{"formula": "wurtzite ZnS", "xc": "CHGNet 0.3.0 (machine-learned potential)", "volume [Å³/atom]": 20.3, "experimental value": "volume 19.81 Å³/atom (diffraction)"}
{"formula": "Gd3Si2", "sg": "No. 127", "xc": "DFT-r2SCAN", "net moment [μB/atom]": 4.76}
{"formula": "Ba2CoNi3P8", "sg": "No. 115", "xc": "SevenNet-l3i5 (machine-learned potential)", "lowest optical phonon at the zone centre (negative if imaginary) [cm⁻¹]": 59.45}
{"formula": "Bi8SeS5", "sg": "No. 12", "xc": "mBEEF", "remark": "doubtful: it includes the strain energy of another functional's geometry", "energy of formation [eV/atom]": -0.17}
{"formula": "TaMoNiAl9", "sg": "No. 146", "case": "at 5 GPa", "xc": "DFT-r2SCAN", "density of states within about 0.4 eV of the Fermi level [states/eV per atom]": 0.423}
{"formula": "As2Te3", "sg": "C2/m", "xc": "N12-SX", "remark": "doubtful: a label or description may not fit the structure that was computed", "theoretical smallest direct gap [eV]": 0.550, "experimental value": "As2Te3 (monoclinic, C2/m): band gap 1.0 eV (0 K)"}
{"formula": "BAl2P2As", "sg": "No. 156", "xc": "DFT-r2SCAN", "energy of formation [eV/atom]": -0.39}
{"formula": "Ru2CuAl", "sg": "No. 123", "xc": "PET-OMat-S (machine-learned potential)", "remark": "without LO-TO splitting", "top optical phonon [cm-1]": 332}